Simulation summary

r2SCAN predicts that Nb5Se4 (I4/m) (+0.75% uniaxial strain along [100]) has a lattice constant c of 3.445 angstrom, a theoretical density of 7.588 g cm⁻³, a nearest-neighbor distance averaged over all atoms of 2.640 angstrom, a shortest Nb–neighbor distance in the first coordination shell of 2.606 angstrom, a d_max from Nb to its first coordination shell of 2.887 angstrom and a mean ε_trans of -0.290 %. Experiment gives unstrained Nb5Se4 (I4/m) c = 3.452 Å (298 K, powder X-ray diffraction).
PBEsol gives NaScS2 (R-3m) (under uniaxial strain of -1.5% in the [11-20] direction) a lattice constant c of 19.73 angstrom, a theoretical density of 2.812 g cm⁻³, a nearest-neighbor distance averaged over all atoms of 2.631 angstrom, a shortest Na–neighbor distance in the first coordination shell of 2.829 angstrom, a d_max from Na to its first coordination shell of 2.840 angstrom and a mean ε_trans of 0.368 %. Experimentally, unstrained NaScS2 (R-3m) has c = 19.744 Å (powder diffraction).
PBEsol gives Pb2Mg3SnS6 (P3m1) (remark: doubtful) a lattice constant c of 19.51 angstrom.
r2SCAN gives In2Ga3Al2P7 (R3m) (+0.75% uniaxial strain along [1-100]) a lattice constant c of 67.82 angstrom, a theoretical density of 3.843 g cm⁻³, a nearest-neighbor distance averaged over all atoms of 2.384 angstrom, a shortest Ga–neighbor distance in the first coordination shell of 2.350 angstrom, a d_max from Ga to its first coordination shell of 2.412 angstrom and a mean ε_trans of -0.179 %.